Simulation summary

At the PBE+U level, tetragonal VTiO$_4$ (P-42$_1$m) (+1.5% (001) biaxial strain) shows a net magnetization of 0.17 μB per atom. According to DFT (PBEsol), trigonal GaIn$_2$PAs$_2$ (P3m1) has a V/N of 25.4 Å^3/atom. At the DFT-LDA level, CdMgBr2I2 (Pmm2) shows a V/N of 33.0 Å^3/atom. According to SevenNet-0 (machine-learned potential), tetragonal GeGa$_2$Se$_2$Te$_2$ (I-4m2) has a frequency of the lowest Γ-point optical mode (negative values denote imaginary frequencies) of -102.4 cm⁻¹. According to vdW-DF-cx, InTe (P63/mmc) (on the lattice of InSe) has a frequency of the lowest Γ-point optical mode (negative values denote imaginary frequencies) of 19.29 cm⁻¹. At the GFN1-xTB (tight binding) level, trigonal ordered Ga$_{0.5}$Al$_{0.5}$P$_{0.5}$As$_{0.5}$ (P3m1) ((0001) biaxial strain, ε$_∥$ = +1%, ε$_⊥$ = 0) shows an energy relative to the unstrained structure of 2.139 meV per atom and an average in-plane stress (tensile positive) of 1.504 GPa. At the r2SCAN meta-GGA level, In2GaP2As (P3m1) shows a lattice parameter a of 4.114 Å, a cell parameter along the c axis of 10.13 Å, a calculated density of 4.878 g/cm³ and an average nearest-neighbor distance of 2.477 Å. According to r2SCAN meta-GGA, NaCl-type hafnium carbide has a heat of formation of -1.18 eV/atom. Measurements on it find a formation enthalpy of -230.1 kJ/mol (298 K). At the PBE+D3(BJ) level, CuAu-ordered copper indium diselenide shows a frequency of the lowest Γ-point optical mode (negative values denote imaginary frequencies) of 46.63 cm⁻¹. At the HSE06@PBE level, rhombohedral B$_6$N$_5$As (R32) (pressurized to 4.5 GPa) shows a calculated band gap of 2.28 eV. According to DFT (PBE), cubic GeZrO$_3$ (Pm-3m) has a V/N of 14.0 Å^3/atom. According to DFT (PBE), rhombohedral Mn$_3$NiLi$_2$O$_8$ (R-3m) (remark: not the ground state) has a V/N of 10.0 Å^3/atom. At the vdW-DF-cx level, LaYTa2O8 (P2) shows a directionally averaged hole effective mass (harmonic mean) of 2.286 mₑ. At the revPBE level, rhombohedral CdPbS$_2$ (R-3m) shows a heat of formation of -0.55 eV/atom. At the vdW-DF-cx level, zinc-blende indium phosphide (F-43m) shows a V/N of 26.2 Å^3/atom. In experiments on it, the volume is 25.41 Å³/atom (diffraction). According to DFT (PBE), hexagonal CoIr (P6$_3$/mmc) (remark: not the ground state) has a lattice parameter a of 2.668 Å, a cell parameter along the c axis of 8.390 Å, a calculated density of 16.13 g/cm³, an average nearest-neighbor distance of 2.602 Å, a minimum first-shell distance around Ir of 2.602 Å and a longest Ir–X distance (X = first-shell neighbor) of 2.668 Å. According to DFT (PBE), CuAu-ordered Ga2PAs (P-4m2) has a V/N of 22.4 Å^3/atom. At the DFT (PBE) level, trigonal AlGaNAs (P3m1) (-2% (0001) biaxial strain) shows a V/N of 16.3 Å^3/atom. At the GLLB-SC level, monoclinic HgNCl (P2$_1$/c) (pressurized to 4 GPa) shows a calculated band gap of 1.77 eV. At the DFT (PBEsol) level, tetragonal Ta$_2$BaLi$_2$O$_7$ (I4/mmm) (uniaxial [110] strain of +1.5%) shows a V/N of 12.0 Å^3/atom. At the r2SCAN meta-GGA level, monoclinic sodium bismuth titanate (C2/m) (remark: doubtful) shows a directionally averaged hole effective mass (harmonic mean) of 1.745 mₑ. According to DFT (PBEsol), orthorhombic SnMnCu$_2$ (Ama2) (uniaxial [100] strain of +1.5%) (remark: not the ground state) has a V/N of 14.1 Å^3/atom. When unstrained SnMnCu2 (Fm-3m) is measured, the volume is 14.72 Å³/atom (diffraction). At the r2SCAN meta-GGA level, orthorhombic AlGaNSb (Pmm2) shows a near-Fermi-level density of states (DOS, window half-width ≈ 0.2 eV) of 0.285 states/eV per atom and an average Fermi velocity of 7.701 10⁵ m/s. According to DFT (PBEsol), rhombohedral ZrGa$_2$BaO$_6$ (R32) has a m$_e$* of 0.62 mₑ.